DFT results

Ge2PbSi (#25) was studied in DFT-PBEsol, where its theoretical VBM–CBM gap equals 0.00 eV.
Within AM05, Ba2O6SnZr (#225) is found to have a theoretical VBM–CBM gap of 4.08 eV. Experiment gives BaZr0.5Sn0.5O3 (alloy, Pm-3m) a band gap of 4.2 eV (UV-vis diffuse reflectance at room temperature).
AlNiPtTi (#216) was studied in DFT-HSE06, where its theoretical VBM–CBM gap equals 0.00 eV.
ordered PbGe0.5Sn0.5 (#156) (-1.6% equibiaxial strain in (0001)) was studied in HSE03, where its theoretical VBM–CBM gap equals 0.00 eV.
Mg2Hg4Se5S (Cm) was studied in DSH, where its theoretical VBM–CBM gap equals 1.33 eV.
Within GW (G0W0@PBE), ordered Zr0.5Ti0.5O2 (#5) is found to have a theoretical VBM–CBM gap of 4.30 eV. Measurements on Zr0.5Ti0.5O2 (alloy, Pbcn) find a band gap of 3.65 eV (diffuse reflectance at room temperature).
GaSiP (R3m) was studied in DFT-PBEsol, where its theoretical VBM–CBM gap equals 0.90 eV.
Lu2NS (#194) was studied in DFT-PBEsol, where its theoretical VBM–CBM gap equals 0.00 eV.